Simulation summary

- hexagonal Sc₂Al [P6₃/mmc, #194]: rev-vdW-DF2 spin moment of Sc 0.00 μB
- hexagonal Laves phase ScFe₂ [P6₃/mmc, #194]: rev-vdW-DF2 spin moment of Sc 0.32 μB, spin moment of Fe 1.57 μB
- Ni3Sn-type Sc₃In: vdW-DF3-opt2 spin moment of Sc 0.32 μB; vs experiment: ordered moment = 0.051 μB (for Sc, magnetisation)
- hcp Sc [P6₃/mmc, #194]: optB86b-vdW spin moment of Sc 0.00 μB
- cubic Laves phase ScCo₂: rVV10 spin moment of Sc 0.22 μB, spin moment of Co 1.06 μB
- cubic ScNi₂ [Fd3̄m, #227]: DFT (LDA) spin moment of Sc 0.00 μB, spin moment of Ni 0.00 μB